DFT results

1. CoGaSn2 in Cmce: PBE volume 20 Å³/atom
2. CLi2S3 in P6_3/mcm: PBE formation energy -0.5 eV/atom
3. ordered Ga0.5Al0.5P in P-4m2, under biaxial strain of -2.4% in the (100) plane, other dimensions fixed: PBEsol lowest optical phonon at the zone centre (negative if imaginary) 105.3 cm⁻¹
4. ordered ZnS0.5Se0.5 in P-4m2: PBE bulk modulus 63 GPa
5. Ca2F6Sr in I4/mmm: LDA shear modulus (Hill average) 45.19 GPa, Young's modulus (Hill average) 118.0 GPa, elastic constant C11 157.6 GPa, elastic constant C12 78.21 GPa, elastic constant C13 65.05 GPa
6. MoSeTe, two-dimensional structure: revPBE mean electron effective mass 0.60 m_e
7. CoNiPd2 in Pmm2: MACE-MPA-0 (machine-learned potential) shear modulus (Hill average) 68.42 GPa, Young's modulus (Hill average) 182.4 GPa, Poisson's ratio (Hill average) 0.333, longitudinal speed of sound in a polycrystal 5.164 km/s, transverse speed of sound in a polycrystal 2.586 km/s, elastic Debye temperature 363.5 K
8. ordered Mg0.75Zn0.25O in Pmm2: PBEsol lattice constant a 3.492 Å, lattice constant b 4.231 Å, lattice constant c 6.025 Å, density 3.774 g/cm³, mean distance to the nearest neighbour 2.007 Å, shortest distance from O to its first shell of neighbours 2.000 Å
9. O10SbTa2V in Pm: MACE-MPA-0 (machine-learned potential) volume 12 Å³/atom
10. greenockite (cadmium monosulfide), -2.4% (0001) biaxial strain: PBE volume 25 Å³/atom; vs measured: unstrained CdS (P63mc): volume 25.12 Å³/atom (diffraction)
11. Co7Mn in P4/mmm, +1% (110) biaxial strain: PBE density of states within about 0.2 eV of the Fermi level 1.266 states/eV per atom, spin polarisation near the Fermi level -71.27 %, largest spin moment on one atom 3.044 μB, energy relative to the unstrained cell 2.431 meV/atom, mean in-plane stress, positive in tension 3.437 GPa
12. hcp cobalt metal in P6_3/mmc: PBE volume 11 Å³/atom; vs measured: volume 11.08 Å³/atom (diffraction)